Simulation summary

According to v2-sregTM, GaBiSe (P2₁/m, monoclinic) (remark: doubtful) has an average electron effective mass of 0.54 m₀. According to MVS, KSbS₂ (C2/c, monoclinic) (+1.5% uniaxial strain along [010]) has a calculated Eg of 2.15 eV. In the lab, unstrained KSbS2 (C2/c) shows a band gap of 1.67 eV (polycrystal, 300 K, database entry flagged as not calculated). At the PBEsol level, Fe₅Ge (P-3m1, trigonal) shows a cell volume per atom of 11.1 Å3/atom. At the SOGGA level, TiWAl (I4mm, tetragonal) shows a basal-plane ρλ of 8.941 10⁻¹⁶ Ω m² and a (ρλ)_c of 24.82 10⁻¹⁶ Ω m². According to PBEsol, Lu₃HfPd₄ (Cm, monoclinic) (+1.6% uniaxial strain along [001]) (remark: without LO-TO splitting) has a highest phonon wavenumber at q = 0 (without LO–TO splitting) of 165 1/cm. At the PET-OMat-S (machine-learned potential) level, TaCr₂SiC₄ (P3m1, trigonal) (at 4.5 GPa) (remark: without LO-TO splitting) shows a highest phonon wavenumber at q = 0 (without LO–TO splitting) of 737 1/cm. At the WC level, Pd₇Cu (Fm-3m, cubic) shows a calculated Eg of 0.00 eV. According to HSE06+BSE, Rb2CdF4 (I4/mmm) has a lowest direct exciton binding energy of 1.540 eV, a lowest bright exciton energy of 5.402 eV and a refractive index n at 589 nm with electron-hole interaction of 1.557. According to r2SCAN+D3(BJ), CuSiO₃ (Pmma, orthorhombic) (remark: not the ground state; doubtful) has a lowest optical-branch frequency at the BZ center (negative for an imaginary mode) of 44.97 1/cm. At the HSE06+BSE level, ZnHfO₃ (Pnma, orthorhombic) shows a refractive index n at 589 nm with electron-hole interaction of 2.141. At the BEEF-vdW level, AuNiIn (F-43m, cubic) (on the lattice of AuAgIn) (remark: without LO-TO splitting) shows a highest phonon wavenumber at q = 0 (without LO–TO splitting) of 102 1/cm. At the r2SCAN-L level, Ca₂ZnNi₂ (C2/m, monoclinic) shows a mean density of states in a window of roughly ±0.4 eV centred on EF of 0.549 states/eV per atom. According to PET-MAD-S 1.6 (machine-learned potential), WMoN₂ (P3m1, trigonal) has a lowest optical-branch frequency at the BZ center (negative for an imaginary mode) of 82.99 1/cm. According to MS2, AlWCN (P3m1, trigonal) has a mean density of states in a window of roughly ±0.2 eV centred on EF of 0.239 states/eV per atom and an avg. Fermi velocity vF of 4.004 10⁵ m/s. At the HSE06 level, CrRu₂In (R-3m, rhombohedral) (remark: not the ground state; doubtful) shows an enthalpy of formation of 0.06 eV atom⁻¹. At the HSE06 level, InGa₃TiSb₅ (R3m, rhombohedral) (remark: doubtful: the run may have ended in a false, metastable or unconverged electronic or spin state) shows a calculated Eg of 0.00 eV. According to HSE06, Mg3ZnGa2Al3 (P-62m) has an enthalpy of formation of -0.10 eV atom⁻¹. According to PBEsol, Ta₂Zr₃ (Fmmm, orthorhombic) has a bulk modulus K of 119 GPa. At the r2SCAN+rVV10 level, Sr₂Au₃Pb (R-3m, rhombohedral) shows a calculated Eg of 0.00 eV. According to HSE06, PbN₃Cl (P2₁/m, monoclinic) has a calculated smallest valence-to-conduction band gap at the same k-point of 3.770 eV. According to r2SCAN, Ga₄CN₂O (I-42m, tetragonal) (on the lattice of Al4CN2O) has a calculated Eg of 2.48 eV. According to PBEsol, LaAu₂AgZn₂ (P-3m1, trigonal) has a cell volume per atom of 19.5 Å3/atom. According to PET-MAD-S 1.6 (machine-learned potential), SnSi₆C (P3m1, trigonal) has a lowest optical-branch frequency at the BZ center (negative for an imaginary mode) of 65.83 1/cm. According to vdW-DF3-opt1, Hf3LiAl2 (P4/mmm) has a mean density of states in a window of roughly ±0.2 eV centred on EF of 0.757 states/eV per atom, a G_Hill of 35.23 GPa, a Young's modulus E in the Hill approximation of 91.31 GPa, a C11 of 143.7 GPa, a C12 of 75.61 GPa and a C13 of 50.38 GPa.